* zirconium titanate (P2/c): PBEsol calculated E_g (direct) 2.781 eV; vs expt.: ZrTiO4 (alloy, Pbcn): band gap = 3.65 eV (diffuse reflectance at room temperature)
* HfGeO4 (P-4m2): LDA calculated E_g (direct) 1.187 eV
* FeInO3 (R32), at 4 GPa: PBEsol calculated E_g (direct) 0.872 eV
* Mo2S3Se (P3m1), +2.4% uniaxial strain along [11-20]: PBE calculated E_g (direct) 1.189 eV
* In2BN3 (Cmc21): PBE calculated E_g (direct) 1.127 eV
* WMo3S2Se6 (Cm), -4.5% biaxial strain in the (100) plane: HSE06+D3(BJ)-ATM calculated E_g (direct) 1.604 eV
* Cs2Zn3N2Te (P6/mmm): LDA calculated E_g (direct) 0.669 eV
* lutetium tantalate (Cmmm): r2SCAN0 calculated E_g (direct) 5.361 eV
* iron phosphorus trisulfide (C2/m): HSE06 (remark: not the ground state; doubtful: the step to a band edge, which was taken from another method's bands, may not hold here) calculated E_g (direct) 2.712 eV
* SrCa3F8 (Pm-3m), +1% uniaxial strain along [111]: HSE06@PBE calculated E_g (direct) 9.298 eV
* magnesium silicon nitride (R3m), -1.5% biaxial strain in the (0001) plane: HSE06@PBE calculated E_g (direct) 3.000 eV; vs expt.: MgSiN2 (Pna21): smallest direct gap = 6.35 eV (film, optical transmittance)
* Li16Nb2N8O (R-3), +1.6% biaxial strain in the (0001) plane: HSE06@PBE calculated E_g (direct) 4.571 eV
* Sr2ScTaO6 (C2/c), +0.5% biaxial strain in the (001) plane: PBE0 calculated E_g (direct) 5.857 eV
* Sc2InAlN4 (Cm): HSE06 calculated E_g (direct) 2.704 eV
* GeBi4Te7 (P-3m1), +6.75% shear strain between [11-20] and [1-100]: HSE06 (remark: doubtful: the step to a band edge, which was taken from another method's bands, may not hold here) calculated E_g (direct) 0.418 eV; vs expt.: unstrained GeBi4Te7 (P-3m1): band gap = 0.21 eV (electrical resistivity)
* aluminum nitride, -1.2% uniaxial strain along [0001]: GW (G0W0 from PBE) calculated E_g (direct) 5.637 eV; vs expt.: unstrained AlN (wurtzite, P63mc): band gap = 6.1 eV (0 K)
* Zn3Hg3Se2Te4 (P3m1): HSE06 calculated E_g (direct) 0.314 eV
* LaLuTaNbO8 (P2), +2% biaxial strain in the (010) plane, other dimensions held: PBE0@PBE calculated E_g (direct) 6.427 eV
* Ca2Cl3Br (P3m1): GW (G0W0 from PBE) (remark: doubtful: differences from other cells or methods may come from unequal k-meshes, smearings or other settings) calculated E_g (direct) 7.759 eV
* cadmium chloride (R-3m), +2% biaxial strain in the (0001) plane: GW (G0W0 from PBE) calculated E_g (direct) 5.275 eV; vs expt.: unstrained CdCl2 (R-3m): band gap = 6.4 eV (single crystal, near-normal-incidence reflectance)
* InB2N2P (Cm): PBEsol calculated E_g (direct) 0.843 eV
* Cd2MgS3 (I-4m2): PBE calculated E_g (direct) 1.659 eV
* 2H-zinc sulfide, -3.6% biaxial strain in the (11-20) plane, other dimensions held: r2SCAN calculated E_g (direct) 2.898 eV; vs expt.: unstrained ZnS (2H, P63mc): band gap = 3.91 eV (2 K, gap at Gamma)
* Al4TeSeS2 (Pm): HSE06@PBE calculated E_g (direct) 2.338 eV